Calculations on SrTi2ZrO6 (P4/mmm) (at a pressure of 12 GPa) with r2SCAN yield a mean density of states in a window of roughly ±0.2 eV centred on E_F of 0.460 states/eV per atom.
With PBE, we obtain for Mn3Fe3GaGe (P4mm) (+2.25% biaxial strain in the (001) plane, other dimensions held) (remark: doubtful) a mean density of states in a window of roughly ±0.2 eV centred on E_F of 0.842 states/eV per atom.
With PBE, we obtain for Cd2LaTaN4 (I-4m2) (at a pressure of 3 GPa) a mean density of states in a window of roughly ±0.2 eV centred on E_F of 0.061 states/eV per atom.
Calculations on TaWTe4 (P-6m2) (ε_biax = -3% in the (0001) plane, all other strains zero) with LDA yield a mean density of states in a window of roughly ±0.2 eV centred on E_F of 0.684 states/eV per atom, a strain energy E_s of 28.34 meV/atom and a mean in-plane stress (negative in compression) of -6.273 GPa.
Calculations on AlZrCN (P4/mmm) (ε_biax = +1.5% in the (001) plane) with LDA yield a mean density of states in a window of roughly ±0.2 eV centred on E_F of 0.255 states/eV per atom.
Calculations on InGaBi2 (P-4m2) with optB86b-vdW (remark: doubtful) yield a mean density of states in a window of roughly ±0.2 eV centred on E_F of 0.127 states/eV per atom.
With PBE, we obtain for Fe3Se4 (C2/m) (ε_biax = +1.6% in the (010) plane) a mean density of states in a window of roughly ±0.2 eV centred on E_F of 0.836 states/eV per atom, a spin polarization near E_F of -38.43 % and a largest single-site spin moment (m_max) of 1.660 μB. In the lab, unstrained Fe3Se4 (monoclinic Cr3S4 type, C2/m) shows an ordered moment of 2.89 μB (powder, for Fe, 4.2 K, neutron diffraction).
Calculations on VTiCN (R3m) with PBE yield a mean density of states in a window of roughly ±0.2 eV centred on E_F of 0.400 states/eV per atom and a ⟨v_F⟩ of 4.489 10⁵ m/s.
Calculations on AuAg2In3 (Amm2) (+2% uniaxial strain along [100]) with PBE yield a mean density of states in a window of roughly ±0.2 eV centred on E_F of 0.292 states/eV per atom.
With r2SCAN, we obtain for GdAuIn (P-62m) ([11-20], [0001] shear strain component = +4.5%) (remark: doubtful) a mean density of states in a window of roughly ±0.2 eV centred on E_F of 0.371 states/eV per atom and a spin polarization near E_F of -11.75 %.
With PBE, we obtain for RuCo2Si6 (Immm) a mean density of states in a window of roughly ±0.2 eV centred on E_F of 0.438 states/eV per atom.
With PBE, we obtain for ZrNbCN (R3m) a mean density of states in a window of roughly ±0.2 eV centred on E_F of 0.342 states/eV per atom and a ⟨v_F⟩ of 6.541 10⁵ m/s.
With PBE, we obtain for Ba2RuTaO6 (Fm-3m) a mean density of states in a window of roughly ±0.2 eV centred on E_F of 0.334 states/eV per atom.
Calculations on Ag2Nb2O3Se3 (R3) (in the Na2Nb2O3Se3 lattice) with WC yield a mean density of states in a window of roughly ±0.2 eV centred on E_F of 0.585 states/eV per atom.
With LDA, we obtain for D022 TaAl3 (I4/mmm) (+1% uniaxial strain along [001]) a mean density of states in a window of roughly ±0.2 eV centred on E_F of 0.151 states/eV per atom, a ⟨v_F⟩ of 3.544 10⁵ m/s, a strain energy E_s of 1.302 meV/atom and a uniaxial stress (tension positive) of 2.749 GPa.
Calculations on MoReS2Te2 (P-6m2) with LDA yield a mean density of states in a window of roughly ±0.2 eV centred on E_F of 0.351 states/eV per atom.